Simulation summary

We ran DFT (r2SCAN) on orthorhombic TiAl₃ (titanium trialuminide) in Cmmm, orthorhombic and found that its density of electronic states g(E) within roughly 0.4 eV on either side of the Fermi level is 0.512 states/eV per atom. We ran DFT (r2SCAN) on tetragonal SnZr₃Ba₄O₁₂ in P4/mmm, tetragonal and found that its length of lattice vector a is 4.194 angstrom and its c is 16.70 angstrom. We ran DFT (PBEsol) on the (111) surface of L12 Fe3Pt in Pm-3m (8.5 Å film) and found that its density of electronic states g(E) within roughly 0.2 eV on either side of the Fermi level is 1.260 states/eV per atom, its spin polarization near the Fermi level is -58.30 % and its highest spin magnetic moment among all atomic sites is 2.782 μB. When ZrTi2 in P6/mmm is calculated with WC, the density of electronic states g(E) within roughly 0.2 eV on either side of the Fermi level is 1.086 states/eV per atom and the average Fermi velocity is 2.536 10⁵ m/s. When Mn at the Co position in CaF2-type cobalt disilicide (substitution level 1/8) is calculated with DFT (PBEsol), the energy of substitution is 1.35 eV. We ran PET-OMat-S (machine-learned potential) on rhombohedral Al₂In₃P₄As in R3m, rhombohedral and found that its modulus of rigidity (Hill average) is 34.18 GPa, its Hill Young's modulus EH is 87.04 GPa, its stiffness matrix element C11 is 114.5 GPa, its stiffness matrix element C12 is 41.18 GPa, its stiffness matrix element C13 is 34.08 GPa and its stiffness matrix element C33 is 128.1 GPa. We ran r²SCAN+D3(BJ) on monoclinic LaBr₂Cl in Pm, monoclinic and found that its ε∞ (isotropic average) is 4.009 and its directionally averaged long-wavelength refractive index is 2.002. We ran SCAN on a (010) slab of monoclinic Cu₂GeSe₃ (copper germanium selenide) in Cc, monoclinic (17.6 Å thick film) and found that its computed band-gap energy is 0.16 eV. In the lab, bulk Cu2GeSe3 (Cc) shows a band gap of 0.81 eV (300 K, optical absorption edge). When orthorhombic GaAlH₆ in Imma, orthorhombic is calculated with DFT (PBEsol), the ε∞ (isotropic average) is 4.823 and the directionally averaged long-wavelength refractive index is 2.196. When tetragonal BiVO₄ (bismuth vanadate) in P4/nbm, tetragonal is calculated with DFT (PBEsol), the static dielectric constant is 64.8. Experimentally, BiVO4 (C2/c) has a static permittivity of 68 (polycrystal, microwave measurement at 5 GHz). We ran CHGNet 0.3.0+D3(BJ) (machine-learned potential) on monoclinic CdSe₂O₅ (001) in C2/c, monoclinic (5.2 Å thick film) and found that its γ_surf is 0.30 J/m². When the (010) surface of In2GaP3 in Imm2 (6.1 Å film) is calculated with DFT (PBEsol), the γ_surf is 0.79 J/m². We ran PBE+D3(BJ) on a 2D sheet of orthorhombic Ta₂NiSe₅ (tantalum nickel selenide) in Cmcm, orthorhombic (2 monolayers) and found that its cleaving energy is 0.51 J/m². We ran PBE+D3(BJ) on a 2D sheet of rhombohedral Sn₂TiS₃Se₃ in R3, rhombohedral (2 monolayers) and found that its computed band-gap energy is 0.00 eV. We ran PW91 on orthorhombic ZnGeCSe in I2₁2₁2₁, orthorhombic and found that its computed occupied-unoccupied gap is 0.088 eV. We ran vdW-DF-cx on Na at the Hf position (site 3 of 4) in monoclinic IrTi₂ZrHf₄Si₈ in Pm, monoclinic (12.5% Na-doped) and found that its density of electronic states g(E) within roughly 0.4 eV on either side of the Fermi level is 0.415 states/eV per atom. When tetragonal Pd₂BaPAs in P4mm, tetragonal is calculated with PET-OMAD-S (machine-learned potential), the modulus of rigidity (Hill average) is 29.49 GPa, the Hill Young's modulus EH is 75.72 GPa, the stiffness matrix element C11 is 140.7 GPa, the stiffness matrix element C12 is 33.34 GPa, the stiffness matrix element C13 is 40.21 GPa and the stiffness matrix element C33 is 59.13 GPa. We ran DFT (PBEsol) on CuAl2-type chromium diantimonide (101) (4.2 Å thick film) and found that its work function φ is 3.98 eV. We ran SCAN on a 2D sheet of 4H-tin disulfide (1L) (remark: doubtful: it includes the strain energy of another functional's geometry) and found that its ΔEf is -0.45 eV atom⁻¹. We ran DFT (PBE) on N at the C position in rhombohedral Si₉C in R3m, rhombohedral (substitution level 1/4) (remark: doubtful: it includes the strain energy of another functional's geometry) and found that its energy of substitution is -1.68 eV. When trigonal Al₂Ni₃Ti (112̄0) in P3̄m1, trigonal (4.1 Å thick film) is calculated with DFT (PBE), the density of electronic states g(E) within roughly 0.2 eV on either side of the Fermi level is 0.705 states/eV per atom. When a sheet of BAs in P63/mmc (2 layers) is calculated with rev-vdW-DF2, the average nearest-neighbor distance ⟨dNN⟩ is 1.956 angstrom, the thickness d from the bottommost to the topmost atom is 3.663 angstrom and the average interlayer spacing is 3.650 angstrom. We ran DFT (PBEsol) on orthorhombic Si₃Ge₂Sn (010) in Imm2, orthorhombic (6.0 Å thick hydrogen-passivated film) and found that its electron affinity χ is 3.50 eV. When Pd at the Cu position (site 1 of 2) in famatinite-type Cu₃SbSe₄ (substitution level 1/12) is calculated with DFT (PBE), the density of electronic states g(E) within roughly 0.4 eV on either side of the Fermi level is 0.517 states/eV per atom. When tetragonal NiCo₂Fe in P4/mmm, tetragonal is calculated with DFT-LDA, the magnetic moment per atom is 1.54 μB/atom. We ran DFT (PBEsol) on L10 FeNi in P4/mmm and found that its spin polarization near the Fermi level is -37.17 % and its highest spin magnetic moment among all atomic sites is 2.625 μB. In experiments on Fe0.5Ni0.5 (alloy, Fm-3m), the ordered moment is 2.54 μB (single crystal, for Fe, 300 K, disordered, neutron scattering). We ran DFT (PBEsol) on the (110) surface of HfPdAl in F-43m (6.5 Å film) and found that its average nearest-neighbor distance ⟨dNN⟩ is 2.551 angstrom, its slab thickness between the outermost nuclei is 4.275 angstrom and its shortest interatomic distance is 2.521 angstrom. When InGaMgO4 in R3m is calculated with DFT-LDA, the computed Eg (direct) is 2.169 eV. When the (010) surface of In4AlP4Sb in Cm (6.3 Å film) is calculated with DFT (PBEsol) (remark: doubtful: it includes the strain energy of another functional's geometry), the γ_surf is 0.70 J/m². We ran DFT (PBEsol) on a (112̄0) slab of hexagonal TiAl (titanium aluminide) in P6̄m2, hexagonal (10.1 Å thick film) (remark: doubtful: it includes the strain energy of another functional's geometry) and found that its γ_surf is 1.65 J/m². When a neutral Hg vacancy in Mg2CdHgTe4 in P1 (32-atom cell) is calculated with DFT (PBEsol) (remark: doubtful), the total magnetic moment per cell is 0.066 μB. When SnGeO4 in P21/c is calculated with DFT (r2SCAN), the computed Eg (direct) is 1.605 eV.